crystal, space group, system, experiment, functional, remark, result
SrFe2(PO4)2, No. 14, -, -, r2SCAN+U, -, compression modulus 83 GPa
V6CoIr, Pm-3, -, -, r2SCAN meta-GGA, -, calculated density 8.93 g cm⁻³; decomposition energy (negative if stable) 13 meV per atom; E_coh 5.33 eV/atom; electronic DOS g(EF) 0.56 per eV per atom
LuBiTe3, No. 160, -, -, r2SCAN+rVV10, -, mean atomic volume 33.8 Å³/atom
SrRh3Sb2, No. 12, -, -, r2SCAN meta-GGA, -, mean atomic volume 20.2 Å³/atom
Sc2S3, No. 70, point defect Zn_Sc, -, "the study of a defect (r2SCAN, along one configuration coordinate)", -, full width at half height of the defect luminescence band at room temperature 0.42 eV; defect Huang-Rhys factor S 18.7
ordered Cd0.75Zn0.25Te, No. 215, -, -, r2SCAN+rVV10, -, compression modulus 45 GPa
K2NiF4-type Rb2MgF4, -, spin-unpolarized, -, r2SCAN+U+rVV10, -, formation enthalpy -3.40 eV/atom
ScRhSb(100) slab, No. 216, -, -, r2SCAN meta-GGA, -, E_vac − EF 3.99 eV
ZnHfCl6, No. 163, -, -, r2SCAN+rVV10, -, modulus of rigidity 10 GPa; Young's modulus (Y) 26 GPa
ScCoAl, No. 63, -, -, r2SCAN meta-GGA, -, net spin moment 0.00 μB/atom
LaZrPt, No. 129, -, -, r2SCAN meta-GGA, -, mean atomic volume 25.9 Å³/atom
Nb3Bi(100) slab, No. 223, -, -, r2SCAN meta-GGA, -, surface energy γ 1.87 J/m2
CaIn3, No. 194, -, -, r2SCAN+rVV10, -, compression modulus 45 GPa
PdSc7W12O48, No. 1, -, -, r2SCAN meta-GGA, -, formation enthalpy -2.65 eV/atom
BeCdGe2P4, I-4, -, -, HSE06 hybrid DFT, -, mean atomic volume 19.9 Å³/atom
wurtzite-derived orthorhombic ZnSnN2, No. 33, -, -, "the study of doping limits (r2SCAN+rVV10, against HSE06's band edges)", -, n-type Fermi-level pinning position below the conduction band edge -0.97 eV; EF − EV at the p-type doping limit 0.90 eV
Na2CuTaSe4(001) slab, No. 70, -, -, r2SCAN meta-GGA, -, ionization energy 5.15 eV
rock-salt BaPo, -, -, -, r2SCAN+rVV10, -, net spin moment 0.00 μB/atom
Rb16Hg7NiF32, No. 47, -, -, r2SCAN0, -, formation enthalpy -2.49 eV/atom
Mn11Si8(100) slab, No. 62, -, -, r2SCAN meta-GGA, -, surface energy γ 1.90 J/m2
Ag8In8OTe15, No. 5, -, -, r2SCAN meta-GGA, -, calculated density 5.92 g cm⁻³; decomposition energy (negative if stable) 53 meV per atom; E_coh 2.86 eV/atom
LiBa3Ru2O9, No. 63, -, -, r2SCAN meta-GGA, -, modulus of rigidity 45 GPa; Young's modulus (Y) 115 GPa
Y3TaN4, No. 65, point defect F_i, -, r2SCAN meta-GGA, -, binding energy of a single interstitial F atom 2.58 eV; relaxation volume of one F interstitial 12.6 Å3; ΔM_tot of the cell on adding one F atom 0.00 μB
Sr4Sb2Te, I-42d, (100) surface, -, the study of adsorption in HSE06+D4 (starting from r2SCAN's structures), at this coverage, E_ads(H) from HSE06+D4 0.68 eV
UTaC2, No. 166, -, -, DFT (PBEsol), -, modulus of rigidity 146 GPa; Young's modulus (Y) 370 GPa
Ho2Rh3Ga, No. 164, -, -, r2SCAN meta-GGA, -, mean atomic volume 17.3 Å³/atom
Cs3In2Cl9, No. 167, -, volume 30.47 Å³/atom (diffraction), HSE06 hybrid DFT, -, mean atomic volume 33.0 Å³/atom
C15 ZrCo2, No. 227, -, density 8.46 g/cm³, r2SCAN meta-GGA, -, calculated density 8.29 g cm⁻³; decomposition energy (negative if stable) 35 meV per atom; E_coh 5.24 eV/atom; electronic DOS g(EF) 0.62 per eV per atom
Hg16Cd15AuO16Se16, No. 1, -, -, r2SCAN meta-GGA, -, calculated density 8.00 g cm⁻³; decomposition energy (negative if stable) 155 meV per atom; E_coh 2.35 eV/atom
Na2HfS3, No. 12, -, -, r2SCAN+rVV10, -, mean atomic volume 20.3 Å³/atom
Ti3Ta2C4, No. 12, -, -, r2SCAN meta-GGA, -, E_surf for the lowest-energy termination of the most easily formed face in the C-rich limit 2.01 J/m2; electron work function for the energetically most favorable surface orientation and termination in the carbon-rich limit 4.01 eV
TiPtZn2, Cmcm, (110) surface, -, r2SCAN meta-GGA, perhaps lowered by a distortion, surface energy γ 1.49 J/m2